Simulation summary

With r2SCAN+rVV10, we obtain for Bi4SeTe5 (#166) (-0.8% uniaxial strain parallel to [1-100]) (remark: without LO-TO splitting) a highest phonon wavenumber at q = 0 (without LO–TO splitting) of 154 1/cm.
With DFT (PBEsol), we obtain for ZnTa3B8 (P6/mmm) (on the lattice of MgTa3B8) a nearest-neighbor distance averaged over all atoms of 1.991 angstrom and an average distance from the Zn site to its 12 nearest neighbors of 2.518 angstrom.
With HISS, we obtain for HgBe3S2Te2 (Cm) a calculated bandgap of 0.00 eV.
With r2SCAN meta-GGA, we obtain for chalcopyrite AgAlS2 (#122) an E_form of -0.92 eV per atom.
With HISS, we obtain for CoGe (#191) a calculated bandgap of 0.00 eV. When CoGe (P213) is measured, the band gap is 0 eV (metallic, no gap).
Calculations on V2Mo (P-3m1) with DFT (PBEsol) yield a C13 of 189.9 GPa, a C33 of 285.3 GPa, a C44 of 81.45 GPa, an intraband plasma frequency ω_p (isotropic average) of 6.257 eV, a basal-plane Drude plasma energy ħω_p of 6.374 eV and a ħω_p,c of 6.016 eV.
Calculations on OP2Zr2 (#12) with r2SCAN meta-GGA yield a distance from oxygen to the closest atom in its first coordination shell of 2.052 angstrom and a longest O bond length in the first coordination shell of 2.135 angstrom.
With HSE06 hybrid DFT, we obtain for RbNaZnO2 (C2/c) a mass density of 4.315 g/cm^3, a nearest-neighbor distance averaged over all atoms of 2.243 angstrom, a cell parameter a of 6.773 angstrom, a b-axis lattice constant of 10.03 angstrom, a lattice parameter c of 5.552 angstrom and a conventional unit cell angle β of 122.8 °.
Calculations on h-BN (-0.5% uniaxial strain parallel to [11-20]) with HSE06 hybrid DFT yield a calculated lowest direct bandgap of 5.978 eV. When BN (hexagonal (layered), P63/mmc) is measured, the smallest direct gap is 6.42 eV (film, 300 K, photocurrent excitation spectroscopy).
With r2SCAN+D3(BJ), we obtain for NiS2 (P-3m1) (remark: doubtful) a lattice parameter c of 4.800 angstrom.
With DFT (PBEsol), we obtain for ReW2 (#65) an elastic-constant Debye temperature T_D of 371.4 K.
Calculations on AlCTi3 (#221) with PET-OMAD-S (machine-learned potential) yield an incompressibility of 149 GPa. In experiments on it, the bulk modulus is 140.4 GPa (powder).
With DFT (PBEsol), we obtain for AsCd2Sb3Sn2 (#5) (+3% uniaxial strain parallel to [100]) an energy relative to the unstrained structure of 3.892 meV atom⁻¹ and a uniaxial stress (tension positive) of 1.312 GPa.
Calculations on AtO2V (#63) (at the lattice parameters of TaO2At) with rVV10 yield a DOS within ~0.2 eV of E_F of 0.458 states/eV per atom.
With HSE06 hybrid DFT, we obtain for LaO3Sb (#160) a calculated lowest direct bandgap of 4.904 eV.
Calculations on AsHSr (#11) (-1.6% (010) biaxial strain) with PET-OMAD-S (machine-learned potential) yield an energy relative to the unstrained structure of 2.244 meV atom⁻¹ and an average of the two in-plane principal stresses (tension taken as positive) of -1.089 GPa.
Calculations on B1 AgCl with GFN1-xTB (tight binding) yield a volume of 21.7 Å³/atom. Experimentally, it has a volume of 21.33 Å³/atom (diffraction).
Calculations on VRh (Cmmm) (+1.5% biaxial strain in the (100) plane) with DFT (PBEsol) yield a volume of 13.3 Å³/atom. Experiment gives unstrained VRh (P4/mmm) a volume of 13.58 Å³/atom (diffraction).
With HSE06 hybrid DFT, we obtain for MoW2N6 (C222) (at 1.5 GPa) a calculated lowest direct bandgap of 1.632 eV.
Calculations on SrCa2O3 (P-3m1) with DFT-LDA yield a volume of 14.1 Å³/atom.
Calculations on CrV8W3 (#12) with MACE-MPA-0 (machine-learned potential) yield a polycrystalline transverse sound velocity of 2.480 km/s and an elastic-constant Debye temperature T_D of 344.6 K.
With DFT (PBEsol), we obtain for Br5Li3Tl2 (#12) an E_form of -1.34 eV per atom.
With DFT (PBEsol), we obtain for Cd2MnS3 (#186) (remark: not the ground state) a min. optical phonon freq. at Γ (imag. as negative) of 25.33 1/cm.
Calculations on Al2C2Ca (#164) with TASK yield a m_e* of 0.39 m₀.
With r2SCAN+rVV10, we obtain for PtTe (#166) a min. optical phonon freq. at Γ (imag. as negative) of 88.93 1/cm.
Calculations on CsCu4RbS8V2 (#6) with r2SCAN meta-GGA yield a hole effective mass m_h* harmonically averaged over directions of 1.337 m₀, a highest phonon frequency at q = 0 for the cell used in the calculation of 485.6 1/cm and a ΔE_mix vs. Ama2 RbCu2VS4 and Ama2 CsCu2VS4 of 1.200 meV atom⁻¹.
With MS-PBEl, we obtain for ScTlSSe (P-6m2) a volume of 25.2 Å³/atom.
With AM05, we obtain for AuBaSiZn2 (#107) a volume of 20.7 Å³/atom.
Calculations on Ba3SrN4Cl2 (P1) with r2SCAN+D3(BJ)-ATM yield an E_form of -1.47 eV per atom.
With DFT-LDA, we obtain for InMgPdRu (#216) a calculated bandgap of 0.00 eV.
With HSE06 hybrid DFT, we obtain for AlGaNb2Zr2 (#63) an E_form of -0.44 eV per atom.
Calculations on AlGaP2 (#12) with r2SCAN meta-GGA yield an E_form of -0.41 eV per atom.